Benchmark for orthorhombic EuNbO3

Volume. Calculations give 12.96 Å³/atom with r²SCAN. Experiment gives 12.92 Å³/atom (90 K, diffraction) and 12.99 Å³/atom (300 K, diffraction).